Simulation summary

DFT (PBE) gives palladium diselenide(001) surface in Pa-3, No. 205 (d_slab = 12.5 Å) a vacuum work function of 4.93 eV. In experiments on PdSe2 (puckered pentagonal layered, Pbca), the work function is 4.88 eV (film, 20 layers, Kelvin probe force microscopy).
DFT (LDA) predicts that a film, in (101) orientation, of titanium diantimonide (thickness: approx. 11 Å) has a vacuum work function of 4.46 eV.
RPBE predicts that the (101) surface of NiIn2 in I4/mcm (10.5 Å film) has a vacuum work function of 4.03 eV.
DFT (PBE) predicts that epsilon-titanium monoxide(10-10) surface (d_slab = 7.1 Å) has a vacuum work function of 3.01 eV. Experimentally, TiO (phase not stated) has a work function of 4.7 eV (photoemission spectroscopy).
DFT (LDA) predicts that Ti2CO2(100) surface in I-4m2, No. 119 (d_slab = 4.9 Å) has a vacuum work function of 4.67 eV.
revPBE predicts that L11 PdPt(11-20) surface in R-3m, No. 166 (d_slab = 5.5 Å) has a vacuum work function of 5.11 eV.
rev-vdW-DF2 gives the (100) surface of YScPb in I4/mmm (4.5 Å film) a vacuum work function of 3.41 eV.
AM05 gives iron(III) oxide(0001) surface in R-3c, No. 167 (d_slab = 6.6 Å) a vacuum work function of 3.88 eV. In experiments on the (0001) surface of Fe2O3 (R-3c), the work function is 5.4 eV (α, single crystal, (0001) face, polished and annealed).
DFT (PBE) predicts that Bi3Ga2In(100) surface in I-4m2, No. 119 (d_slab = 7.0 Å) has a vacuum work function of 4.15 eV.
DFT (r2SCAN) predicts that the (110) facet of tetrataenite (FeNi) (d_slab = 7.0 Å) has a vacuum work function of 4.61 eV.
hybrid DFT (HSE06) predicts that t-tellurium(0001) surface (d_slab = 4.0 Å) (remark: doubtful: the k-mesh, or the interpolation on it, may be too coarse) has a vacuum work function of 4.00 eV. In experiments on Te (P3121), the work function is 4.95 eV.
DFT (r2SCAN) gives Al6Cu2NiCo(11-20) surface in P3m1, No. 156 (d_slab = 6.1 Å) a vacuum work function of 4.69 eV.